Calculated properties

Calculations on Al5As4Sb (I-4m2) (-1% biaxial strain in the (001) plane) with GFN1-xTB (tight binding) yield a mean atomic volume of 22.2 Å3/atom.
Calculations on Hg4SSe3 (P3m1, trigonal) with PBEsol yield a mean atomic volume of 28.2 Å3/atom.
Calculations on TiHfSr2O6 (P4/mmm, tetragonal) (at 6 GPa) with PET-MAD-S 1.6+D3(BJ) (machine-learned potential) yield a mean atomic volume of 12.4 Å3/atom.
Calculations on Cu3Ti-type SnCu3 with LDA yield a mean atomic volume of 13.4 Å3/atom. As measured, it has a volume of 14.05 Å³/atom (diffraction).
Calculations on Nb4Se5Te3 (P3m1) with PBE+D3(BJ) yield a mean atomic volume of 22.7 Å3/atom.
With PET-OMAD-S (machine-learned potential), we obtain for beta-Nb2N (-1.2% biaxial strain in the (0001) plane) a mean atomic volume of 13.1 Å3/atom.
Calculations on AuCoNbLa (Amm2, orthorhombic) with PET-OMat-S (machine-learned potential) yield a mean atomic volume of 21.2 Å3/atom.
Calculations on SnSi3 (Fmm2, orthorhombic) with optB88-vdW yield a mean atomic volume of 25.8 Å3/atom.